At the r²SCAN+rVV10 level, BiIn₂O₃F₃ in P2₁2₁2 shows a bulk modulus of 106 GPa.
Experiment gives CuAlBr4 (P-42c) an optical gap of 4.39 eV (powder, diffuse reflectance onset). At the HSE level, CuAlBr₄ (copper(I) tetrabromoaluminate) in P4̄2c shows a calculated least direct gap of 4.11 eV and a calculated band gap with spin-orbit coupling of 3.98 eV.
According to r²SCAN, the (211) surface of Y2RuIr in Fm-3m has a surface energy of 1.86 J/m2.
At the r²SCAN+rVV10 level, Pb7EuTh8Cl48 in P-3 shows a formation energy of -2.16 eV/atom.
At the r²SCAN+D4 level, HfSiTe in I4/mmm shows a shear modulus of 38 GPa and a Young's modulus of 90 GPa.
At the r²SCAN level, Au₂InGe₃As in Pmma shows a shear modulus of 31 GPa and a Young's modulus of 82 GPa.
In experiments on CuAlS2 (I-42d), the volume is 18.57 Å³/atom (diffraction). According to r²SCAN+rVV10, CuAu-ordered copper aluminum disulfide has a volume of 18.1 Å³/atom.
According to r²SCAN, Ti11SnO24 in P-31m has a formation energy of -3.16 eV/atom.
At the r²SCAN+U level, Ca₂Cu₆Pt₇AuO₂₄ in P1̄ shows a volume of 10.6 Å³/atom.
According to r²SCAN, Sr₂MgCdAs₂Se in R3m has a shear modulus of 34 GPa and a Young's modulus of 84 GPa.
At the HSE level, AlTi₄Ge₂AsO₁₆ in Cmmm shows a calculated band gap with spin-orbit coupling of 2.91 eV.
According to a learned potential, on a structure that the potential relaxed and DFT didn't, Ba6In4P7I in P1 has a volume by a learned potential, on a structure that it relaxed and DFT didn't of 30.52 Å³ per atom, a formation energy by a learned potential, on a structure that it relaxed and DFT didn't of -0.969 eV per atom and an energy above rivals by a learned potential, on a structure that it relaxed and DFT didn't of 95 meV per atom.
At the r²SCAN level, CoGe in Pnma shows a largest atomic moment of 1.02 μB, a magnetisation of 0.00 T and a lead of parallel spins over the best other order of -55 meV per magnetic atom.
According to r²SCAN, CuIn₂Sn₂ in P4bm has a volume of 23.5 Å³/atom.
At the r²SCAN+U level, Cu₂VO₄ in I4₁/amd shows a largest atomic moment of 0.41 μB, a magnetisation of 0.15 T, a size of the spin polarisation at Fermi level of 100 % and a lead of parallel spins over the best other order of 8 meV per magnetic atom.
At the G0W0 with spin-orbit coupling level, KIn₃Cl₄ in R3m shows a calculated band gap of 2.85 eV.
According to the RPA on the rivals' mixture (on r²SCAN's orbitals), VO[BO2F(OH)] in P-1 has an energy above the rivals' mixture by the RPA of 84 meV per atom.
According to r²SCAN, the (001) face of TiRe₂ in I4/mmm has a work function of 3.29 eV.
At the r²SCAN+rVV10 level, MgAl₂Te₄ in Pc shows a volume of 32.2 Å³/atom.
According to r²SCAN, La₂Hg₅Sn₃ in Cmmm has a density of 10.33 g/cm³, an energy above competing phases of 19 meV/atom, a cohesive energy of 2.43 eV/atom and a states at Fermi level of 0.43 per eV per atom.
At the r²SCAN level, the (231) face of Mn₆Pd₇Ge₅ in Imm2 shows a surface energy of 1.20 J/m2.
According to HSE, CsSe₄S₅ in P1̄ has a calculated band gap of 1.29 eV.
According to r²SCAN, Pd₆InBi₁₁ in Cm has a formation energy of -0.20 eV/atom.
According to r²SCAN+U, SrMo₂(PO₄)₃ in P1̄ has a volume of 13.7 Å³/atom.